We ran DFT (PBEsol) on cubic perovskite cesium calcium fluoride (space group Pm-3m) (remark: doubtful) and found that its mh* (harmonic average over directions) is 3.147 m_0.

When BaMgS₂O₇ (space group Ama2) is calculated with DFT (r2SCAN), the V/N is 12.6 Å³/atom.

When Pb₂HfSnO₆ (space group I4mm) is calculated with DFT (PBEsol), the energy relative to the ordered Pmm2 structure is -11.38 meV per atom.

When NiRu (space group P4/mmm) is calculated with DFT (LDA), the E_form is 0.16 eV atom⁻¹.

We ran DFT (PBEsol) on manganese ditelluride (space group Pa-3) and found that its E_form is -0.12 eV atom⁻¹. As measured, MnTe2 (Pa-3) has a formation enthalpy of -125 kJ/mol (at 298 K, from electromotive forces at 300–450 K).

When Fe₄MnC₂As (space group I4/mcm) is calculated with DFT (PBE), the maximum local spin moment is 1.850 μ_B.

We ran DFT (PBEsol) on TiO2 (space group P41212) (at 6 GPa) and found that its V/N is 11.0 Å³/atom. In the lab, TiO2 (P42/mnm) at ambient pressure shows a volume of 10.41 Å³/atom (diffraction).

We ran GLLB-SC on Ge₂SSe (space group Pm) and found that its calculated E_gap is 1.70 eV. In the lab, Ge2SSe (alloy, Pnma) shows a band gap of 1.38 eV (polarised absorption and photoreflectance).

When fcc indium is calculated with DFT (PBEsol), the V/N is 25.6 Å³/atom. Experiment gives In (I4/mmm) a volume of 26.02 Å³/atom (diffraction).

We ran AM05 on B2 ZnAu (space group Pm-3m) and found that its V/N is 15.3 Å³/atom. When ZnAu (Pm-3m) is measured, the volume is 15.48 Å³/atom (diffraction).

We ran PBE+D3(BJ) on W₂S₃Se (space group Pmm2) and found that its a-axis lattice constant is 3.183 angstrom, its cell length b is 12.32 angstrom, its cell length c is 5.509 angstrom, its D_calc is 8.340 g cm⁻³ and its mean NN distance is 2.427 angstrom.

When GdLuO₃ (space group P3m1) is calculated with SevenNet-0 (machine-learned potential), the elastic stiffness c44 is 69.32 GPa, the polycrystalline Poisson's ratio ν (Hill average) is 0.396, the longitudinal wave speed cL in a polycrystal is 4.502 km s⁻¹, the vt (polycrystal) is 1.871 km s⁻¹ and the Debye temperature (elastic) is 264.1 K.

When hexagonal gallium phosphide is calculated with PET-MAD-S 1.6+D3(BJ) (machine-learned potential), the incompressibility is 83 GPa. When GaP (F-43m) is measured, the bulk modulus is 89.3 GPa.

We ran PBE+U on Na₆Fe₂O₅ (space group P4₂/mnm) and found that its V/N is 16.0 Å³/atom.

We ran DFT (PBEsol) on Ge₁₃C₃ (space group Cm) and found that its electronic density of states near the Fermi level (within about 0.4 eV) is 0.139 states/eV per atom.

When Sr₅Ni₂V₃O₁₄ (space group P-3m1) is calculated with DFT (r2SCAN), the maximum local spin moment is 1.610 μ_B.

We ran DFT (PBEsol) on InGa₂AlO₆ (space group Cm) ((010) in-plane biaxial strain of -0.75%) and found that its V/N is 11.0 Å³/atom.

We ran optB88-vdW on Cs₂CuF₄ (space group I4/mmm) (same cell size and shape as Cs₂AgF₄) and found that its electronic density of states near the Fermi level (within about 0.2 eV) is 0.550 states/eV per atom and its maximum local spin moment is 0.000 μ_B.

When CuCoNi (space group I4mm) is calculated with DFT (PBEsol), the electronic density of states near the Fermi level (within about 0.2 eV) is 0.912 states/eV per atom, the average Fermi velocity is 3.140 10⁵ m/s, the DOS spin polarization near EF is -62.75 % and the maximum local spin moment is 1.614 μ_B.

When Ir3Co7 (space group P3m1) (at 2.5 GPa) is calculated with DFT (r2SCAN), the electronic density of states near the Fermi level (within about 0.2 eV) is 0.865 states/eV per atom, the DOS spin polarization near EF is -38.04 % and the maximum local spin moment is 2.014 μ_B.

We ran PET-MAD-S 1.6 (machine-learned potential) on Rb2AgPO4 (space group P21/m) (at 9 GPa) and found that its V/N is 14.5 Å³/atom.

When orthorhombic lanthanum yttrium oxide (input space group Pnma, No. 62) is calculated with DFT (PBE), the E_form is -3.51 eV atom⁻¹.

We ran DFT (PBE) on B₃PAsSb (space group P3m1) and found that its electron effective mass is 0.33 m_0.

We ran DFT (PBE) on Ga3Ge2 (space group P4/mbm) (remark: doubtful) and found that its electronic density of states near the Fermi level (within about 0.2 eV) is 0.453 states/eV per atom.